Task: estimate the WC result for HfTiB₄ in #191 (superlattice, 1/1 stacking).
Answer: volume per atom 9.1 Å3/atom

Q: What does r2SCAN+SOC give for NiTeSe in #156?
A: The volume per atom is 20.8 Å3/atom.

Task: estimate the r2SCAN meta-GGA result for CdZnSeTe in R3m (-0.8% biaxial strain in the (10-10) plane).
Answer: volume per atom 28.5 Å3/atom

Task: estimate the PET-OMAD-S (machine-learned potential) result for hcp Li in P63/mmc.
Answer: volume per atom 20.3 Å3/atom
In the lab, Li (P63/mmc) shows a volume of 21.34 Å³/atom (78 K, diffraction).

Task: estimate the PET-OMat-S (machine-learned potential) result for Sc₂MoAl₅ in #107.
Answer: volume per atom 17.3 Å3/atom

Task: estimate the PBEsol+D3(BJ) result for CdBeSSe in P3m1.
Answer: volume per atom 20.0 Å3/atom

Task: estimate the LAK result for NiAg₇ in #225.
Answer: volume per atom 18.2 Å3/atom

Task: estimate the GFN1-xTB (tight binding) result for TaNb7 in P4/mmm.
Answer: volume per atom 18.8 Å3/atom

Task: estimate the r2SCAN meta-GGA result for Y₃LuCo₄ in #8 (P = 7.5 GPa).
Answer: volume per atom 18.1 Å3/atom

Q: What does HSE03+SOC give for Ti2WIn in P4/mmm (+3% uniaxial strain along [110])?
A: The volume per atom is 17.6 Å3/atom.

Q: What does PET-OMAD-S (machine-learned potential) give for LaScP in I4/mmm?
A: The volume per atom is 22.5 Å3/atom.

Q: What does DFT-LDA give for InGa₂AlAs₄ in #115?
A: The volume per atom is 23.5 Å3/atom.

Task: estimate the GGA-PBEsol result for WNbAs₂P₂ in #8.
Answer: volume per atom 16.1 Å3/atom

Q: What does PET-OMAD-S (machine-learned potential) give for TaWTi₂C₄ in #160?
A: The volume per atom is 10.2 Å3/atom.

Task: estimate the MACE-MPA-0 (machine-learned potential) result for SrPtSeO6 in P312.
Answer: volume per atom 13.9 Å3/atom

Task: estimate the SCAN result for TiPdAu in I4mm.
Answer: volume per atom 15.7 Å3/atom

Q: What does PET-OMat-S (machine-learned potential) give for Ca₂Fe₂OS₂F₂ in #139?
A: The volume per atom is 15.7 Å3/atom.

Q: What does HISS+SOC give for Li2Ga2SeS3 in C2?
A: The volume per atom is 20.5 Å3/atom.

Q: What does r2SCAN+SOC give for CrB-type NbB?
A: The volume per atom is 11.4 Å3/atom.
In the lab, it shows a volume of 11.39 Å³/atom (diffraction).

Q: What does DFT-LDA give for SnSi₃ in #115 (uniaxially strained by +1.5% along [100])?
A: The volume per atom is 23.2 Å3/atom.

Task: estimate the GGA-PBEsol result for AuAgCl₆ in #148 ((0001) in-plane biaxial strain of -1%).
Answer: volume per atom 23.3 Å3/atom

Q: What does DFT-LDA give for KAgF₆ in #166 (P = 1.5 GPa)?
A: The volume per atom is 12.8 Å3/atom.

Task: estimate the PET-OMAD-S+D3(BJ) (machine-learned potential) result for B1 AlN.
Answer: volume per atom 8.1 Å3/atom
Experimentally, AlN (P63mc) has a volume of 10.43 Å³/atom (diffraction).

Q: What does r2SCAN meta-GGA give for Ga₂Al₂As₃Sb in #160?
A: The volume per atom is 24.3 Å3/atom.

Q: What does DFT-LDA give for PbS in P21/m (at 6 GPa)?
A: The volume per atom is 23.6 Å3/atom.
Measurements on PbS (Fm-3m) at ambient pressure find a volume of 25.86 Å³/atom (120 K, diffraction).

Task: estimate the r2SCAN meta-GGA result for CrRh₂ in #63.
Answer: volume per atom 12.9 Å3/atom

Task: estimate the GGA-PBEsol result for ZnCN₂ in #166 ((11-20) in-plane biaxial strain of -1.6%).
Answer: volume per atom 10.3 Å3/atom
Measurements on unstrained ZnCN2 (I-42d) find a volume of 13.16 Å³/atom (293 K, diffraction).

Q: What does DFT-LDA give for Sr₃GeO₅ in #215 (P = 20 GPa)?
A: The volume per atom is 13.7 Å3/atom.

Q: What does GGA-PBEsol give for Ca3Bi2 in P-3m1?
A: The volume per atom is 33.8 Å3/atom.

Task: estimate the r2SCAN+rVV10 result for BaSnF₄ in #38.
Answer: volume per atom 18.7 Å3/atom

Task: estimate the r2SCAN meta-GGA result for Pd₂AgSn₂ in #164.
Answer: volume per atom 19.7 Å3/atom

Q: What does r2SCAN meta-GGA give for Ti₃SiN₂ in #194?
A: The volume per atom is 11.3 Å3/atom.